* ordered PbHf$_{0.5}$Ti$_{0.5}$O$_3$ (Pmm2), +0.8% isotropic strain within the (001) plane: PBE calculated energy band gap 2.30 eV
* Ru$_4$CeP$_{12}$ (Im-3), P = 6 GPa: MACE-MPA-0 (machine-learned potential) (remark: without LO-TO splitting) top zone-centre optical mode 433 1/cm
* TiYO$_3$ (R3c): SevenNet-l3i5 (machine-learned potential) c$_{44}$ 50.49 GPa
* ordered In$_{0.4}$Ga$_{0.6}$As (C2), -2.4% strain applied along the [100] axis: PBE+D3 E$_{strain}$ 3.377 meV atom⁻¹, uniaxial stress σ (positive in tension) -1.753 GPa
* ordered Si$_{0.5}$Sn$_{0.5}$ (R3m), -3% isotropic strain within the (0001) plane: GFN1-xTB (tight binding) E$_{strain}$ 17.50 meV atom⁻¹, ⟨σ$_∥$⟩ (tension positive) -3.471 GPa
* YbBa$_2$SbO$_6$ (Fm-3m): PBE bulk modulus B$_0$ 135 GPa
* ordered Ta$_{0.5}$Nb$_{0.5}$P (P-6m2): PBEsol a 3.289 Å, c-axis lattice parameter 6.642 Å, D$_{calc}$ 8.964 g/cm3, mean NN distance 2.521 Å, minimum first-shell coordination distance d$_{min}$ of Nb 2.520 Å, first-shell Nb bond distance (max.) 2.520 Å
* CrCl3, sheet: PBEsol calculated energy band gap 1.72 eV
* ZnNiSe$_2$ (R-3m), -0.8% isotropic strain within the (0001) plane: PBE (remark: without LO-TO splitting) top zone-centre optical mode 200 1/cm
* SnPbSeTe (P4/mmm), -2% strain applied along the [110] axis: LDA mean lateral strain ε$_{lat}$ 0.077 %
* Cd2Sn3O8 (C2/m): LDA electron effective mass m* 0.20 m_e
* trigonal NbLiO$_3$, uniaxial ε_[11-20] = +2.4%, ε$_⊥$ = 0: SevenNet-0 (machine-learned potential) (remark: without LO-TO splitting) top zone-centre optical mode 834 1/cm; vs measured: unstrained NbLiO3 (R-3): highest zone-centre phonon 738 cm⁻¹ (powder, Raman scattering)
* Pb$_3$S$_2$Te (P-3m1): PBEsol (remark: doubtful: it includes the strain energy of another functional's geometry) formation energy per atom -0.46 eV/atom
* SiO$_2$ (C2): GLLB-SC electron effective mass m* 0.64 m_e; vs measured: SiO2 (amorphous): electron mass 0.5 m_e (film, tunnelling effective mass, thermally grown thin oxide, Fowler-Nordheim tunnelling)
* AgSbI$_4$ (P3m1): LDA (remark: doubtful) electronic DOS in a window of about ±0.2 eV centered on the Fermi energy 0.183 states/eV per atom
* Ti$_2$PbSiO$_8$ (P3m1), P = 1 GPa: r²SCAN (remark: doubtful) hole effective mass (harmonic mean over directions) 2.678 m_e
* ordered InGa$_{0.5}$Al$_{0.5}$S$_3$ (R3): PBE0@PBE calculated min. direct gap 2.401 eV
* Mo$_5$W (P4/mmm): PBE (remark: doubtful) electronic DOS in a window of about ±0.2 eV centered on the Fermi energy 0.550 states/eV per atom
* Ta2TiVO8 (Imm2): PBE net magnetic moment μ 0.25 Bohr magnetons per atom
* SnSeTe (P3m1): LDA electronic DOS in a window of about ±0.2 eV centered on the Fermi energy 0.513 states/eV per atom, average Fermi velocity 7.460 10⁵ m/s
* AlHgEu$_2$ (Fm-3m): PBE net magnetic moment μ 3.47 Bohr magnetons per atom
* In$_3$P$_2$As (P3m1): r²SCAN G$_{Hill}$ 32.41 GPa, Hill-averaged Young's modulus 83.29 GPa, c$_{11}$ 114.8 GPa, c$_{12}$ 43.01 GPa, c$_{13}$ 35.73 GPa
* PbZnF$_6$ (P4/mmm): PBE (remark: doubtful: it includes the strain energy of another functional's geometry) formation energy per atom -1.88 eV/atom
* GaAlN2 (Cm), Cm order with 50% unlike pairs: PBE formation energy per atom -0.93 eV/atom